r2SCAN predicts that alpha-iron has a second-order elastic constant C12 of 161.1 GPa, a second-order elastic constant C44 of 99.14 GPa, a maximum spin magnetic moment on a single atom of 2.736 μ_B, a Poisson's ratio (Voigt–Reuss–Hill average) of 0.344, a polycrystalline longitudinal elastic wave velocity v_l of 5.840 km/s and a transverse sound velocity v_t of the polycrystalline aggregate of 2.850 km/s. As measured, it has a C12 of 141 GPa (α, bcc, single crystal, 298 K), a C44 of 116.5 GPa (bcc, single crystal, 298 K), an ordered moment of 2.22 μB (bcc, for Fe, polarised neutron diffraction), a Poisson's ratio of 0.29 (α, 298 K), a longitudinal speed of sound of 5.85 km/s (plate (bulk) velocity) and a transverse speed of sound of 3224 m/s (293 K, soft iron).

PBE predicts that cubic CoBe (Pm-3m, No. 221) has a second-order elastic constant C12 of 140.4 GPa, a second-order elastic constant C44 of 148.6 GPa, a maximum spin magnetic moment on a single atom of 0.408 μ_B, a direction-averaged Drude plasma frequency of 6.972 eV, an orientation-averaged ρλ product of 4.824 10⁻¹⁶ Ω m² and a Poisson's ratio (Voigt–Reuss–Hill average) of 0.249.

RPBE gives cubic AgMn (Pm-3m, No. 221) (in the CdAg lattice) a second-order elastic constant C12 of 26.84 GPa, a second-order elastic constant C44 of 28.63 GPa, a maximum spin magnetic moment on a single atom of 4.157 μ_B and a Poisson's ratio (Voigt–Reuss–Hill average) of 0.276.

WC gives tetragonal FeCaO2 (P4/mmm, No. 123) a second-order elastic constant C12 of 98.11 GPa, a second-order elastic constant C13 of 51.05 GPa, a second-order elastic constant C33 of 171.9 GPa, a second-order elastic constant C44 of 59.52 GPa, a maximum spin magnetic moment on a single atom of 2.873 μ_B and a Poisson's ratio (Voigt–Reuss–Hill average) of 0.226.

LDA predicts that Co (Fm-3m) has a second-order elastic constant C12 of 218.1 GPa, a second-order elastic constant C44 of 181.2 GPa, a maximum spin magnetic moment on a single atom of 1.547 μ_B, a Poisson's ratio (Voigt–Reuss–Hill average) of 0.295, a polycrystalline longitudinal elastic wave velocity v_l of 6.709 km/s and a transverse sound velocity v_t of the polycrystalline aggregate of 3.620 km/s. In the lab, it shows a C12 of 160 GPa (298 K), a C44 of 92 GPa (298 K) and a Poisson's ratio of 0.337 (β (fcc), 298 K). In the lab, Co (P63/mmc) shows a longitudinal speed of sound of 5.88 km/s (293 K) and a transverse speed of sound of 3.1 km/s (293 K). In the lab, Co (cubic close-packed (fcc), nanocrystalline, Fm-3m) shows an ordered moment of 1.8 μB (film, 21.6 nm, for Co, 300 K, SQUID magnetometry).

PBE gives Ni (Fm-3m) a second-order elastic constant C12 of 156.8 GPa, a second-order elastic constant C44 of 129.0 GPa and a maximum spin magnetic moment on a single atom of 0.640 μ_B. Measurements on it find a C12 of 150 GPa (rounded values), a C44 of 124 GPa (single crystal, resonant frequency in saturating field) and an ordered moment of 0.6 μB (fcc, for Ni, 0 K, neutron diffraction).

PBEsol gives L10 NiPd a second-order elastic constant C12 of 127.1 GPa, a second-order elastic constant C13 of 182.6 GPa, a second-order elastic constant C33 of 259.4 GPa, a second-order elastic constant C44 of 122.0 GPa, a maximum spin magnetic moment on a single atom of 0.745 μ_B and a Poisson's ratio (Voigt–Reuss–Hill average) of 0.328.

PBE predicts that cubic Al2AgTi (Fm-3m, No. 225) has a second-order elastic constant C12 of 91.10 GPa, a second-order elastic constant C44 of 43.48 GPa, a maximum spin magnetic moment on a single atom of 0.537 μ_B, a direction-averaged Drude plasma frequency of 3.732 eV, an orientation-averaged ρλ product of 12.07 10⁻¹⁶ Ω m² and a Poisson's ratio (Voigt–Reuss–Hill average) of 0.403.

r2SCAN gives Cu3Au-type MnNi3 a second-order elastic constant C12 of 150.4 GPa, a second-order elastic constant C44 of 141.4 GPa, a maximum spin magnetic moment on a single atom of 3.618 μ_B, a Poisson's ratio (Voigt–Reuss–Hill average) of 0.280, a polycrystalline longitudinal elastic wave velocity v_l of 6.053 km/s and a transverse sound velocity v_t of the polycrystalline aggregate of 3.345 km/s. Experiment gives it an ordered moment of 3.18 μB (powder, for Mn, ordered, W = 0.905, neutron diffraction).

PBEsol predicts that L12 Pd3Mn (Pm-3m, No. 221) has a second-order elastic constant C12 of 152.2 GPa, a second-order elastic constant C44 of 102.0 GPa, a maximum spin magnetic moment on a single atom of 3.848 μ_B, a Poisson's ratio (Voigt–Reuss–Hill average) of 0.325, a polycrystalline longitudinal elastic wave velocity v_l of 5.042 km/s and a transverse sound velocity v_t of the polycrystalline aggregate of 2.569 km/s. Experiment gives Pd3Mn (long-period Cu3Au-type superlattice, I4/mmm) an ordered moment of 4.1 μB (powder, for Mn, neutron diffraction).

PBEsol gives tetragonal CrZrN2 (P4/mmm, No. 123) a second-order elastic constant C12 of 168.5 GPa, a second-order elastic constant C13 of 93.48 GPa, a second-order elastic constant C33 of 557.2 GPa, a second-order elastic constant C44 of 115.6 GPa, a maximum spin magnetic moment on a single atom of 2.396 μ_B and a Poisson's ratio (Voigt–Reuss–Hill average) of 0.239.

AM05 gives cubic AuCo3 (Pm-3m, No. 221) a second-order elastic constant C12 of 163.5 GPa, a second-order elastic constant C44 of 136.7 GPa, a maximum spin magnetic moment on a single atom of 1.638 μ_B, a Poisson's ratio (Voigt–Reuss–Hill average) of 0.296, a polycrystalline longitudinal elastic wave velocity v_l of 5.022 km/s and a transverse sound velocity v_t of the polycrystalline aggregate of 2.703 km/s.

revPBE predicts that L12 FePd3 has a second-order elastic constant C12 of 138.2 GPa, a second-order elastic constant C44 of 95.89 GPa, a maximum spin magnetic moment on a single atom of 3.335 μ_B, a Poisson's ratio (Voigt–Reuss–Hill average) of 0.320, a polycrystalline longitudinal elastic wave velocity v_l of 4.951 km/s and a transverse sound velocity v_t of the polycrystalline aggregate of 2.548 km/s. In experiments on it, the C44 is 90 GPa (L12 ordered (Cu3Au type), 80 K) and the ordered moment is 2.73 μB (AuCu3 type, for Fe, literature value, atomic order possibly incomplete).

PBE predicts that cubic scandium mononitride (F-43m, No. 216) (in the GaN lattice) has a second-order elastic constant C12 of 293.4 GPa and a second-order elastic constant C44 of 41.73 GPa.

PBEsol gives cubic Ni2MnGe (Fm-3m, No. 225) (in the MnNi2Sb lattice) a second-order elastic constant C12 of 91.51 GPa, a second-order elastic constant C44 of 25.79 GPa, a maximum spin magnetic moment on a single atom of 3.521 μ_B and a Poisson's ratio (Voigt–Reuss–Hill average) of 0.445.

PBE predicts that L12 Pd3V (remark: not the ground state) has a second-order elastic constant C12 of 142.9 GPa, a second-order elastic constant C44 of 109.4 GPa, a maximum spin magnetic moment on a single atom of 1.402 μ_B, a direction-averaged Drude plasma frequency of 4.162 eV, an orientation-averaged ρλ product of 8.863 10⁻¹⁶ Ω m² and a Poisson's ratio (Voigt–Reuss–Hill average) of 0.299.

PBEsol predicts that tetragonal PtCo2Nb (P4/mmm, No. 123) has a second-order elastic constant C12 of 199.3 GPa, a second-order elastic constant C13 of 190.7 GPa, a second-order elastic constant C33 of 383.9 GPa, a second-order elastic constant C44 of 183.3 GPa, a maximum spin magnetic moment on a single atom of 0.450 μ_B and a Poisson's ratio (Voigt–Reuss–Hill average) of 0.266.

PBEsol gives Ni3Ga (Pm-3m) a second-order elastic constant C12 of 175.3 GPa, a second-order elastic constant C44 of 128.5 GPa and a maximum spin magnetic moment on a single atom of 0.258 μ_B. Experimentally, it has a C12 of 123.2 GPa (rectangular parallelepiped resonance) and a C44 of 107.5 GPa (rectangular parallelepiped resonance).